{"formula": "orthorhombic VCrRbF6", "sg": "Imma, #74", "xc": "r2SCAN", "cell volume per atom [Å^3/atom]": 15}
{"formula": "rhombohedral TcLi2O3", "sg": "R-3c, #167", "xc": "r2SCAN", "maximum local moment m_max [Bohr magnetons]": 1.56, "magnetization [T]": 0.00, "ferromagnetic stabilization energy relative to the lowest competing magnetic order [meV per magnetic atom]": -199}
{"formula": "orthorhombic HfKCsO3", "sg": "Cmcm, #63", "xc": "r2SCAN", "formation energy per atom [eV per atom]": -2.7}
{"formula": "BaRh2Si2", "sg": "I4/mmm", "xc": "PBE", "cell volume per atom [Å^3/atom]": 21}
{"formula": "trigonal Au3Ag3K2Se4", "sg": "P-3m1, #164", "xc": "HSE06", "net magnetization [μB/atom]": 0.0}
{"formula": "pilsenite (Bi4Te3)", "sg": "R-3m, #166", "xc": "HSE06", "calculated band-gap energy [eV]": 0.0}
{"formula": "triclinic Ni2LiTeO6", "sg": "P1, #1", "xc": "r2SCAN", "net magnetization [μB/atom]": 0.0}
{"formula": "hexagonal CuLiS", "sg": "P63/mmc, #194", "xc": "r2SCAN+rVV10", "cell volume per atom [Å^3/atom]": 14}
{"formula": "PdGeSe", "sg": "Pca21", "xc": "r2SCAN+rVV10", "shear modulus G [GPa]": 58, "Young modulus [GPa]": 148}
{"formula": "tetragonal VAgCl6", "sg": "P42/m, #84", "xc": "HSE06", "calculated minimum vertical gap between the valence and conduction bands [eV]": 1.23}
{"formula": "orthorhombic Ga4IrY", "sg": "Pmma, #51", "xc": "r2SCAN", "cell volume per atom [Å^3/atom]": 18}
{"formula": "cubic RuRa2H6", "sg": "Fm-3m, #225", "xc": "r2SCAN", "net magnetization [μB/atom]": 0.0}
{"formula": "trirutile-type FeMgLiF6", "sg": "P42nm, #102", "case": "element: Li", "xc": "PBE+U", "average Li binding energy [eV per atom]": 6.20, "average potential vs. Li metal for complete Li removal [V]": 6.20, "Li-induced volumetric strain with respect to the empty framework [%]": -2.1}
{"formula": "rhombohedral ReVCl6", "sg": "R-3, #148", "xc": "r2SCAN+U", "net magnetization [μB/atom]": 0.0}
{"formula": "cubic Zn2LaCa", "sg": "Fm-3m, #225", "xc": "r2SCAN", "volumetric mass density [g/cm^3]": 5.06, "formation energy ΔEcp relative to the most competing phases [meV atom⁻¹]": -22, "crystal binding energy relative to isolated atoms [eV per atom]": 2.56, "D(EF) [per eV per atom]": 0.75}
{"formula": "orthorhombic SnTlLiO4", "sg": "Imma, #74", "xc": "HSE06", "calculated minimum vertical gap between the valence and conduction bands [eV]": 2.65}
{"formula": "Au2CrF7", "sg": "C2/m", "xc": "r2SCAN+U", "formation energy per atom [eV per atom]": -1.8}
{"formula": "monoclinic barium orthothiosilicate", "sg": "P21/m, #11", "xc": "PBE", "volumetric mass density [g/cm^3]": 3.52, "crystal binding energy relative to isolated atoms [eV per atom]": 4.58, "measured": "Ba2SiS4 (orthorhombic, Pnma): density 3.93 g/cm³ (X-ray density)"}
{"formula": "rhombohedral Gd6C2O5", "sg": "R-3m, #166", "xc": "r2SCAN", "remark": "the magnetic order is undecided", "maximum local moment m_max [Bohr magnetons]": 6.94, "magnetization [T]": 0.00, "modulus of the electron spin polarization P(EF) [%]": 0.0, "ferromagnetic stabilization energy relative to the lowest competing magnetic order [meV per magnetic atom]": -2}
{"formula": "beta-disilver telluride", "sg": "P21/c, #14", "xc": "r2SCAN", "formation energy per atom [eV per atom]": -0.1, "measured": "formation enthalpy -36 kJ/mol (monoclinic, 298 K)"}
{"formula": "triclinic CoSrSiO5", "sg": "P-1, #2", "xc": "r2SCAN+U", "net magnetization [μB/atom]": 0.1}
{"formula": "orthorhombic Ni5FeGdSi4", "sg": "Amm2, #38", "xc": "r2SCAN", "net magnetization [μB/atom]": 0.0}
{"formula": "trigonal IrCrBiO6", "sg": "P312, #149", "xc": "r2SCAN+U", "formation energy per atom [eV per atom]": -1.4}
{"formula": "Ba2NH", "sg": "P-3m1", "xc": "r2SCAN+rVV10", "cell volume per atom [Å^3/atom]": 22, "measured": "Ba2NH (R-3m): volume 23.97 Å³/atom (293 K, diffraction)"}
{"formula": "orthorhombic Ni3LaB", "sg": "Imma, #74", "xc": "r2SCAN", "calculated band-gap energy [eV]": 0.0}
{"formula": "double perovskite barium indium tantalate", "xc": "r2SCAN", "exothermicity of the CO2 uptake reaction [eV per molecule]": 1.43, "first-step CO2 uptake by mass [%]": 9.9}
{"formula": "monoclinic CuLa2KS4", "sg": "C2/m, #12", "xc": "r2SCAN", "cell volume per atom [Å^3/atom]": 27}
{"formula": "K2TcOCl4", "sg": "P4/mmm", "xc": "r2SCAN+rVV10", "formation energy per atom [eV per atom]": -1.8}
{"formula": "Ti6SnSb", "sg": "Pm-3", "xc": "PBE", "formation energy per atom [eV per atom]": -0.3}
{"formula": "BaAgO2", "sg": "P4/mmm", "xc": "PBEsol", "volumetric mass density [g/cm^3]": 7.07, "D(EF) [per eV per atom]": 0.15}
{"formula": "trigonal calcium carbonate", "sg": "P3221, #154", "xc": "HSE06", "calculated minimum vertical gap between the valence and conduction bands [eV]": 7.41}
{"formula": "tetragonal BeK2C4", "sg": "I-42d, #122", "xc": "r2SCAN", "volumetric mass density [g/cm^3]": 1.81, "formation energy ΔEcp relative to the most competing phases [meV atom⁻¹]": 229, "crystal binding energy relative to isolated atoms [eV per atom]": 5.00}